DFT results

r2SCAN gives NbCo₂Al₅ (I4/mmm, tetragonal) a G of 117.7 GPa and an elastic modulus (E) of 283 GPa.
HSE06 gives CsHgBrCl₂ (P4/mbm, tetragonal) a computed bandgap energy of 1.18 eV.
r2SCAN+U predicts that K3CoF6 (C2/c) has a computed bandgap energy of 2.64 eV.
r2SCAN gives TiMnRuSb (F-43m) a G of 118 GPa and an elastic modulus (E) of 301 GPa.
r2SCAN gives PdTlPb₂ (P4/mmm, tetragonal) an E_f of -0.14 eV per atom.
PBE predicts that rutile vanadium(IV) oxide (P4₂/mnm, tetragonal) has a G of 117 GPa and an elastic modulus (E) of 298 GPa.
PBEsol+DMFT at 600 K, paramagnetic gives TmCrTeO6 (P-31c) (remark: 4f moments left out; 4f levels left out) a largest equal-time local moment ⟨m_z²⟩^(1/2) from dynamical mean-field theory (DMFT) of 3.07 Bohr magnetons, a max. long-lived local moment m_z (DMFT, PM phase) of 2.9 Bohr magnetons and a paramagnetic bandgap E_g calculated with DMFT of 3.1 eV.
HSEsol predicts that NbS₄ (I4/mcm, tetragonal) has a computed bandgap energy of 0.00 eV.
r2SCAN+rVV10 predicts that Cs₂CoO₃ (Cmcm, orthorhombic) has an E_f of -1.50 eV per atom.
r2SCAN gives Li₂AgI₃ (P3̄m1, trigonal) a r2SCAN high-frequency relative permittivity of 4.55.
r2SCAN predicts that 2H-barium nickel trioxide has a mass density of 6.13 g/cm³ and a cohesive energy of 5.00 eV per atom.
r2SCAN gives SrBiFe2O6 (R-3) a mass density of 7.20 g/cm³, a decomposition energy (negative if stable) of 30 meV per atom and a cohesive energy of 4.90 eV per atom.
r2SCAN predicts that KTlPbBr₄ (Imma, orthorhombic) has an E_f of -1.27 eV per atom.
HSE06 predicts that Pb₃(CO₃)₂F₂ (C2/m, monoclinic) has a computed smallest direct gap of 4.97 eV.
optB86b-vdW predicts that LuSBr (Pmmn) has a mean atomic volume of 27.6 Å³ per atom.
HSE06 gives CsB2F7 (Cm) a mean atomic volume of 18.5 Å³ per atom.
r2SCAN predicts that SrAlSn (P6̄m2, hexagonal) has a bulk modulus B_0 of 41 GPa.
r2SCAN+rVV10 predicts that TlBiP2S6 (P21) has a mean atomic volume of 23.8 Å³ per atom. As measured, TlBiP2S6 (P21) has a volume of 23.81 Å³/atom (273 K, diffraction).
r2SCAN+rVV10 predicts that AgAlP₂Se₆ (P3̄1c, trigonal) (gap: G0W0, wavelength: 475, thickness: 500) has a computed Kane parameter E_p for the transition across the lowest direct bandgap of 0.00 eV.
r2SCAN gives Y₂NiIr₆ (R3̄m, rhombohedral) a mean atomic volume of 17.0 Å³ per atom.
r2SCAN+U gives Li4Fe5(PO4)6 (P-1) a computed band gap after complete Li removal of 0.00 eV.
r2SCAN predicts that rubidium dititanate (R32, rhombohedral) has an E_f of -2.85 eV per atom.
r2SCAN gives RaNd₂FeO₅ (I4/mcm, tetragonal) (remark: 4f levels left out) a computed bandgap energy of 0.09 eV.
r2SCAN predicts that ScZnGa (Pnma, orthorhombic) has a mean atomic volume of 17.3 Å³ per atom.